1. CoS2C2N2 (C2/m, no. 12): r²SCAN+U volume 17 Å³ per atom [experimental value: volume = 16.72 Å³/atom (300 K, diffraction)]
2. Pb2TeS (R-3m, no. 166): the study of doping limits (r²SCAN+rVV10, against HSE06's band edges) n-type doping limit below the conduction-band bottom -0.086 eV, p-type doping limit above the valence-band top -0.19 eV
3. BiInO4 (P21/c): HSE06+D3 calculated least direct gap 1.36 eV, calculated band gap with spin-orbit coupling 1.39 eV, density 8.27 g/cm³, energy above competing phases 37 meV/atom
4. Bi2Gd3O8 (Cm, no. 8): r²SCAN+rVV10 elongation of the equilibrium shape 1.04, flatness of the equilibrium shape 1.13, mean surface energy of the equilibrium shape 0.78 J/m², formation energy of a 5 nm particle -2.558 eV per atom, sphericity of the equilibrium shape 0.92
5. Pt3Sn2 (Cmcm), element: Sn: r2SCAN range of the isomer shifts of ¹¹⁹Sn's sites 0.16 mm/s, quadrupole splitting of ¹¹⁹Sn 0.95 mm/s
6. TiMn9Li5O20 (P-1, no. 2): r²SCAN+U formation energy -2.2 eV per atom
7. (001)-oriented TiMnSe4 surface (P2/m, no. 10): r²SCAN+rVV10 work function 5.5 eV
8. TiTeSe (P21/m): HSE06 with spin-orbit coupling calculated band gap 0.0 eV